{"formula": "YNiGe3", "sg": "Cmmm", "xc": "revPBE+D3", "lattice parameter a [Å]": 4.041, "length of lattice vector b [Å]": 21.463, "cell length c [Å]": 4.011, "experiment": "a = 4.06, b = 21.529, c = 4.063 Å (SmNiGe3-type orthorhombic, powder XRD, on the paper's own axes)"}
{"formula": "orthorhombic SiS₂", "sg": "Ibam, orthorhombic", "xc": "HSE06+D3", "lattice parameter a [Å]": 5.323, "length of lattice vector b [Å]": 9.516, "cell length c [Å]": 5.497, "experiment": "a = 5.564 Å (structure determination, on the paper's own axes)"}
{"formula": "triclinic S11 Ta2 Tl4", "sg": "P1̄, triclinic", "case": "using the r2SCAN-rVV10 relaxed structure", "xc": "r2SCANh", "calculated energy gap [eV]": 2.1}
{"formula": "monoclinic TlGaSe2", "sg": "C2/c", "case": "on the r2SCAN+rVV10 structure", "xc": "G0W0 and the Wannier-Mott model, for the lowest exciton, which may be dark or indirect", "remark": "estimated for the indirect exciton, with the direct one at 2.35 eV, and with the binding by the Wannier–Mott model", "calculated optical gap [eV]": 2.24, "experiment": "band gap = 1.93 eV"}
{"formula": "perovskite BaZrS₃", "xc": "GGA-PBE", "lattice parameter a [Å]": 7.166, "length of lattice vector b [Å]": 10.036, "cell length c [Å]": 7.034, "experiment": "a = 7.06, b = 9.981, c = 7.025 Å (on the paper's own axes)"}
{"formula": "cotunnite-type SrH2", "sg": "Pnma", "xc": "revTPSS", "ΔE_f [eV atom⁻¹]": -0.7, "experiment": "formation enthalpy = -177 kJ/mol (α, PbCl2 type, 298 K)"}
{"formula": "hexagonal Hf5 Sn3", "sg": "P6₃/mcm, hexagonal", "xc": "GGA-PBE", "ΔE_f [eV atom⁻¹]": -0.4}
{"formula": "Heusler Ru2MnGa", "sg": "Fm-3m", "xc": "vdW-DF2", "lattice parameter a [Å]": 6.135, "experiment": "a = 5.992 Å (L21, 298 K)"}
{"formula": "cubic perovskite CsCaCl₃", "sg": "Pm3̄m, cubic", "xc": "HSE06+D3", "lattice parameter a [Å]": 5.353, "experiment": "a = 5.399 Å (cubic perovskite, 260 K, neutron powder diffraction)"}
{"formula": "tetragonal O4 V1 Yb1", "sg": "I4₁/amd, tetragonal", "xc": "r2SCAN0", "mean atomic volume [A^3/atom]": 13, "experiment": "volume = 12.87 Å³/atom (diffraction)"}
{"formula": "langasite-type Sr₃Ga₃TaSi₂O₁₄", "xc": "PBE0", "remark": "of the electrons alone, at long wavelengths", "index of refraction": 1.76, "n_max − n_min": 0.0488}
{"formula": "cubic Gd1 In3", "sg": "Pm3̄m, cubic", "xc": "GGA-PBEsol", "spin moment of gadolinium [μ_B]": 7.01}
{"formula": "alpha-SnO", "xc": "B3LYP", "remark": "it relaxed far from the starting structure", "lattice parameter a [Å]": 3.844, "cell length c [Å]": 6.735, "experiment": "a = 3.799, c = 4.841 Å (diffraction)"}
{"formula": "hexagonal As1 Cs3", "sg": "P6₃cm, hexagonal", "xc": "PBE0", "lattice parameter a [Å]": 10.941, "cell length c [Å]": 11.283, "experiment": "a = 10.783, c = 11.147 Å (single crystal, 293 K, single-crystal X-ray diffraction)"}
{"formula": "monoclinic Mo4 O15 Y2", "sg": "P2₁/c, monoclinic", "xc": "GGA-PBEsol", "ΔE_f [eV atom⁻¹]": -2.5}
{"formula": "C15 SmRh₂", "xc": "BLYP", "ΔE_f [eV atom⁻¹]": -0.7, "experiment": "formation enthalpy = -196.5 kJ/mol, or -0.6789 eV/atom (direct synthesis calorimetry at 1273 K)"}
{"formula": "1:2 ordered perovskite Ba₃MgTa₂O₉", "xc": "GGA-PBEsol", "lattice parameter a [Å]": 5.751, "cell length c [Å]": 7.068, "experiment": "a = 5.782, c = 7.067 Å (trigonal)"}
{"formula": "grossular (Ca₃Al₂Si₃O₁₂)", "xc": "HSEsol", "bulk elastic modulus [GPa]": 176, "experiment": "bulk modulus = 168 GPa (grossular, powder, static compression XRD)"}
{"formula": "cubic Ce1 Sn3", "sg": "Pm3̄m, cubic", "xc": "vdW-DF2", "mean atomic volume [A^3/atom]": 30, "experiment": "volume = 26.14 Å³/atom (diffraction)"}
{"formula": "B2 TiNi", "xc": "HSEsol", "ΔE_f [eV atom⁻¹]": -0.4, "experiment": "formation enthalpy = -67 kJ/mol (B2)"}
{"formula": "A15 Nb₃Al", "xc": "r²SCAN", "mean atomic volume [A^3/atom]": 17}
{"formula": "orthorhombic Cl1 O3 Pb1 V1", "sg": "Pnma, orthorhombic", "xc": "rev-vdW-DF2", "lattice parameter a [Å]": 10.110, "length of lattice vector b [Å]": 5.282, "cell length c [Å]": 7.169, "experiment": "a = 10.058, b = 5.289, c = 7.187 Å (single crystal, 298 K, single-crystal X-ray diffraction, on the paper's own axes)"}
{"formula": "L12 NbRh₃", "xc": "AM05", "bulk elastic modulus [GPa]": 284}
{"formula": "monoclinic Cr1 F2", "sg": "P2₁/c, monoclinic", "xc": "DFT-LDA", "lattice parameter a [Å]": 3.518, "length of lattice vector b [Å]": 4.489, "cell length c [Å]": 5.361, "interaxial angle β [degrees]": 120.97, "experiment": "a = 3.513, b = 4.713, c = 5.565 Å (293 K, powder XRD, on the paper's own axes)"}
{"formula": "dolomite CaMg(CO₃)₂", "sg": "R3̄, rhombohedral", "xc": "RPBE", "lattice parameter a [Å]": 4.907, "cell length c [Å]": 16.614, "experiment": "a = 4.812 Å (dolomite, single crystal, X-ray diffraction)"}
{"formula": "γ-Sn₃N₄", "case": "at the r2SCAN geometry", "xc": "DD-r2SCANH with spin-orbit coupling", "calculated energy gap [eV]": 1.8, "experiment": "band gap = 1.6 eV (powder, soft X-ray absorption and emission spectroscopy)"}
{"formula": "rock-salt CoO", "xc": "PBE+U", "maximum Gamma-point phonon wavenumber with the LO-TO correction [cm⁻¹]": 520, "experiment": "zone-centre LO phonon = 546 cm⁻¹"}
{"formula": "LiCu3TiS4", "sg": "P-43m", "xc": "r2SCAN+D3", "calculated lowest direct bandgap [eV]": 2.13}
{"formula": "Ca12Al14O33", "sg": "I-4", "xc": "RPBE", "remark": "without LO-TO splitting", "highest optical phonon frequency at Γ [cm⁻¹]": 870}
{"formula": "BaFeSi4O10", "sg": "P4/ncc", "xc": "r2SCAN+D3", "remark": "D3 may have made this false", "lattice parameter a [Å]": 7.519, "cell length c [Å]": 16.100, "experiment": "a = 7.495, c = 16.05 Å (gillespite, X-ray diffraction)"}
{"formula": "cubic Pt", "sg": "Fm3̄m, cubic", "xc": "vdW-DF-cx", "mean atomic volume [A^3/atom]": 15, "experiment": "volume = 15.08 Å³/atom (diffraction)"}
{"formula": "cubic FeS₂", "case": "at the r2SCAN geometry", "xc": "r2SCAN with independent particles and HSE06's gap", "electronic dielectric constant": 11.8, "experiment": "electronic permittivity = 19.8 (298 K)"}